Simulation summary

Within r2SCAN+rVV10, Sc6SbSe4 (space group #63) is found to have a maximum local magnetic moment of 0.07 μB, a magnetic polarization J of 0.02 T and an absolute DOS spin polarization at EF of 7 %.

Mn3Co4Si (01-18) (space group #166) was studied in r2SCAN, where its vacuum work function equals 4.58 eV.

ErAlF6 (space group #225) was studied in r2SCAN+rVV10, where its ΔEf equals -4.18 eV per atom.

Within r2SCAN, ScHf5N4 (space group #12) is found to have an elongation of the crystal's equilibrium form of 1.01, a flatness of the crystal's equilibrium form of 1.03, a dominant facet family's share of the equilibrium crystal shape (ECS) area of 59.3 %, a Wulff-shape surface energy Σγ_hkl A_hkl/ΣA_hkl of 1.77 J/m^2, a formation energy at a particle size of 5 nm of -1.369 eV per atom and a Wadell sphericity of the Wulff polyhedron of 0.84.

PbCu2Te3 (space group #44) was studied in r2SCAN+rVV10, where its magnetization M equals 0.00 μB/atom.

Within r2SCAN+rVV10, SrZnBi2 (space group #139) is found to have a shear modulus of elasticity of 22 GPa and a Young's modulus (Y) of 56 GPa.

Within r2SCAN, ZrAuIn (space group #216) is found to have a crystallographic density Dx of 9.90 g cm⁻³, an energy above the convex hull of competing phases of -75 meV atom⁻¹ and a cohesion energy of 4.45 eV per atom.

wurtzite GaN (space group #186) was studied in r2SCANh, where its theoretical band gap equals 3.13 eV. In the lab, it shows a band gap of 3.5 eV (bulk).

Within RPBE, CdSn2As2 (01-15) (space group #166) is found to have an E_surf of 0.21 J/m^2.

MnSiO3 (space group P21/c) was studied in r2SCAN+U, where its crystallographic density Dx equals 3.78 g cm⁻³ and its energy above the convex hull of competing phases equals -1 meV atom⁻¹. Measurements on it find a density of 3.819 g/cm³ (primitive clinopyroxene).

Within a search for surface states (r2SCAN), orthorhombic CaZrO3 (face: (0 0 1), atoms: as cut) is found to have a theoretical total extent of surface states into the band gap of 2.05 eV, a theoretical extension of filled surface states into the gap from the valence band edge of 2.01 eV and a theoretical extension of empty surface states into the gap from the conduction band edge of 0.04 eV.

The (001) surface of Ti5VC4 (space group C2/m) was studied in r2SCAN, where its E_surf equals 2.33 J/m^2.

Within the study of doping limits (r2SCAN+rVV10, against HSE06's band edges), zinc-blende GeSi (space group F-43m) is found to have an n-type doping limit below the CBM of -0.65 eV and a p-type Fermi-level pinning energy above the valence-band maximum of -1.50 eV.

Zn2TaN3 (space group Cmc21) (pair: Ta Zn) was studied in a learned potential, where its lowest two-atom swap energy from a machine-learned potential (MLIP-relaxed cells, no DFT relaxation) equals 1.94 eV and its machine-learned potential energy difference, lowest competing ordering minus the given structure, in cells relaxed by that potential and not by DFT (smallest cells, or any size if clearly below that structure) equals 0.0 meV atom⁻¹.

Within r2SCAN+U, VO2(M) (remark: the magnetic order is undecided) is found to have a maximum local magnetic moment of 0.82 μB, a magnetic polarization J of 0.39 T and a min(E_non-FM) − EFM of 0.4 meV per magnetic atom.

Within HSE06, calcite-type InBO3 (space group #167) is found to have an ε_inf of 3.30, a minimum optical phonon frequency at q = 0 of 157 1/cm and a max. Gamma-point phonon frequency (incl. LO/TO splitting) of 1412 1/cm.

Within HSE06, Cu8Ti15IrO40 (space group P1) is found to have a crystallographic density Dx of 5.04 g cm⁻³ and an energy above the convex hull of competing phases of 69 meV atom⁻¹.

Within r2SCAN, interstitial chlorine (Cl_i) in TaV3C (space group #62) (remark: with one C atom pushed out of its site) is found to have an effective volume of one added chlorine atom of 14.4 Å³.

Within HSE06, GeSi7 (space group #215) is found to have a theoretical smallest direct gap of 0.95 eV.

Within r2SCAN, Ba4Nb25O40 (space group #10) is found to have a shear modulus of elasticity of 87 GPa and a Young's modulus (Y) of 226 GPa.

Within r2SCAN, LiCr2B6 (space group P6/mmm) is found to have a shear modulus of elasticity of 134 GPa and a Young's modulus (Y) of 316 GPa.

Within r2SCAN, Nd2Nb3Si4 (space group #14) is found to have a crystallographic density Dx of 6.63 g cm⁻³, an energy above the convex hull of competing phases of -2 meV atom⁻¹ and a density of states at the Fermi level of 0.51 per eV per atom.

TlIn5Se7 (space group P21/m) was studied in r2SCAN+rVV10, where its cell volume per atom equals 26.0 Å3/atom. When it is measured, the volume is 25.80 Å³/atom (diffraction).

Within the study of a defect (r2SCAN, against HSE06's band edges, with one trapped carrier's self-interaction removed), interstitial copper (Cu_i) in InAlO3 (space group #194) is found to have a ΔHf of the defect at EF = E_VBM + Eg/2 in its most favorable growth limit of 3.35 eV and a midgap interstitial formation energy E_form relative to the elemental phase of 3.35 eV.

Within r2SCAN, CuMn31N32 (space group #139) is found to have a shear modulus of elasticity of 127 GPa and a Young's modulus (Y) of 318 GPa.

Ga16WTe8Se31 (space group #8) was studied in HSEsol, where its theoretical Eg (with SOC) equals 1.21 eV, its crystallographic density Dx equals 5.67 g cm⁻³ and its energy above the convex hull of competing phases equals 113 meV atom⁻¹.

PrAuZn (space group #62) was studied in r2SCAN+rVV10, where its crystallographic density Dx equals 10.27 g cm⁻³, its energy above the convex hull of competing phases equals -25 meV atom⁻¹ and its density of states at the Fermi level equals 0.53 per eV per atom.

Within r2SCAN+rVV10, bixbyite In2O3 is found to have a crystallographic density Dx of 7.10 g cm⁻³ and a cohesion energy of 4.68 eV per atom. In experiments on it, the density is 7.18 g/cm³ (bcc) and the cohesive energy is 4.49 eV per atom.

Ni2ZnGe2 (11-20) (space group #164) (no spin) was studied in r2SCAN, where its E_surf equals 0.98 J/m^2.

Within the study of adsorption in HSE06+D4 (starting from r2SCAN+rVV10's structures), the (110) surface of Cs3SbI (space group C2/m) (slab: large) is found to have an E_ads of CO (HSE06+D4) of -0.43 eV.

La3Co4B4N3 (space group I4/mmm) was studied in r2SCAN, where its ΔEf equals -0.85 eV per atom.

Within r2SCAN, Sr23SnNb4O32 (space group Cm) is found to have a magnetization M of 0.00 μB/atom.